{"formula": "BaMgSbH", "sg": "P3m1", "xc": "HSE06", "calculated VBM–CBM gap [eV]": 2.3}
{"formula": "1200 °C-grown Si with 10^19.6/cm³ Ga doping", "xc": "HSE (25% exact exchange in Si, 33% in Ge)", "acceptor ionization energy [eV]": 0.0513}
{"formula": "cubic Sc2O3", "xc": "r2SCAN", "net spin moment [μ_B/atom]": 0.0}
{"formula": "MoSe2: monolayer MoSe2 with 1 F, 1 Mo and 1 O added, and 1 Se removed, structure 8ea8a0", "xc": "Our DFT code (PBEsol)", "energy relative to the initial configuration [eV]": -0.47}
{"formula": "BaLa2Au3Si3 (10-13) surface", "sg": "P-6m2", "xc": "PBE", "γ_surf [J m-2]": 0.8}
{"formula": "MgInBr3", "sg": "Pnma", "xc": "r2SCAN+rVV10", "ΔH_f [eV atom⁻¹]": -1.3}
{"formula": "Sr2MgBr6", "sg": "P21/c", "xc": "r2SCAN", "mass density [g/cc]": 4.13, "energy above the lowest-energy combination of other phases [meV atom⁻¹]": 3, "E_coh [eV atom⁻¹]": 3.66}
{"formula": "SiO2 with ATO topology at 355 K and 1.6 bar", "case": "20% Xe in Kr, desorption at 0.02 bar", "xc": "VASP (rev-vdW-DF2)", "working capacity (WC) [mmol/g]": 0.615}
{"formula": "TbTh2Al6", "sg": "P6/mmm", "case": "interstitial H", "xc": "r2SCAN", "remark": "4f moments left out", "E_bind (single H interstitial) [eV]": -0.05, "volume change on inserting one H atom [Å3]": -16.3, "difference in total cell magnetic moment (with minus without one interstitial H atom) [μB]": 0.00}
{"formula": "corundum-type Ir2O3", "xc": "r2SCAN", "mean atomic volume [Å^3/atom]": 11}
{"formula": "GaP subjected to +0.55% strain with Be impurities at a density of 2×10¹³ cm⁻³", "xc": "VASP (PBEsol)", "remark": "the next with an even envelope", "energy separation to the next level [meV]": 28.8}
{"formula": "Sc2Pt", "sg": "P-62m", "xc": "r2SCAN", "mean atomic volume [Å^3/atom]": 20, "measured": "Sc2Pt (Pnma): volume = 20.24 Å³/atom (diffraction)"}
{"formula": "La3Sc (100) surface", "sg": "Pm-3m", "xc": "PBE", "γ_surf [J m-2]": 0.8}
{"formula": "ZrCuSiP (112) surface", "sg": "P4/nmm", "xc": "r2SCAN", "remark": "on (112), nearest to Cu and Zr", "dissociation barrier of adsorbed NH3 (r2SCAN) [eV]": 0.93, "NH3 dissociation TS energy (r2SCAN) [eV]": -0.31, "adsorption energy ΔE_ads of NH3 dissociated into neighboring fragments, calculated with r2SCAN [eV]": -1.44}
{"formula": "LuAP (LuAlO3)", "xc": "r2SCAN", "r2SCAN electronic dielectric constant": 3.82}
{"formula": "BP:Be (N_Be = 10^17.3 cm⁻³, T_growth = 725 °C, anion share = 0.6)", "xc": "VASP (PBEsol with hybrid band edges)", "remark": "an upper limit", "log10 of the compensating charge concentration in cm⁻³": 12}
{"formula": "HfO2: the (−111) surface of monoclinic HfO2 with 1 C, 1 O and 2 H added, structure ef7343", "xc": "Our DFT code (PBEsol)", "energy relative to the initial configuration [eV]": -3.61}
{"formula": "NbO2Br", "sg": "Pbcm", "xc": "r2SCAN+rVV10", "calculated VBM–CBM gap [eV]": 1.9}
{"formula": "La5InN4", "sg": "Cmmm", "xc": "PBE", "net spin moment [μ_B/atom]": 0.0}
{"formula": "TbMgNi4", "sg": "F-43m", "xc": "r2SCAN", "mass density [g/cc]": 8.33, "energy above the lowest-energy combination of other phases [meV atom⁻¹]": -41, "DOS at the Fermi level [per eV per atom]": 0.57}
{"formula": "Ag2BeBr4", "sg": "Fd-3m", "xc": "r2SCAN+rVV10", "net spin moment [μ_B/atom]": 0.0}
{"formula": "alpha-MgCl2", "sg": "R-3m", "xc": "r2SCAN", "mass density [g/cc]": 2.26, "E_coh [eV atom⁻¹]": 3.60, "measured": "density = 2320 kg/m³ (hexagonal, 298 K), cohesive energy = 256.9 kcal/mol"}
{"formula": "Cu Σ5(310) with Ca", "xc": "VASP (PBEsol)", "interfacial separation energy [J m-2]": 2.46, "solute segregation energy [eV per solute]": -1.92, "segregation energy for the most loosely bound solute [eV]": -1.92, "grain boundary excess volume per unit area [Å]": 1.39}
{"formula": "TlSbF6", "sg": "R-3", "xc": "r2SCAN+rVV10", "ΔH_f [eV atom⁻¹]": -2.5}
{"formula": "Cs2Ag2ZrTe4", "sg": "C222", "case": "hydrogen in an interstitial position", "xc": "the study of a defect (r2SCAN+rVV10, against HSE06's band edges)", "defect formation energy at mid-gap under the most favorable growth conditions [eV]": 1.88, "E_f(H_i⁺, E_F = E_VBM) [eV]": 1.15}
{"formula": "CuAlSiTe4", "sg": "I-4", "xc": "r2SCAN+rVV10", "ΔH_f [eV atom⁻¹]": -0.3}
{"formula": "TlCu4Se3", "sg": "P4/mmm", "case": "element: Cu, temperature: 600, vacancies: 0", "xc": "PET-MAD corrected by r2SCAN, by classical dynamics", "log Cu tracer diffusivity (or upper bound) in the defect-free crystal at 600 K [log₁₀ of cm²/s]": -7.00, "activation energy for Cu diffusion in the perfect crystal from MD with a DFT-corrected potential [eV]": 0.59}
{"formula": "anti-CdCl2-type Cs2O", "sg": "R-3m", "xc": "HSE06", "calculated direct band gap [eV]": 2.92, "measured": "smallest direct gap = 2.2 eV (powder, 4.2 K, optical absorption)"}
{"formula": "Sc6TeO12", "sg": "R-3", "xc": "r2SCAN", "net spin moment [μ_B/atom]": 0.0}
{"formula": "aragonite-type PbCO3", "xc": "r2SCAN", "net spin moment [μ_B/atom]": 0.0}
{"formula": "SmPt2B2C", "sg": "I4mm", "xc": "r2SCAN", "ΔH_f [eV atom⁻¹]": -0.2}
{"formula": "Be(OH)2", "sg": "C2", "xc": "r2SCAN+rVV10", "net spin moment [μ_B/atom]": 0.0}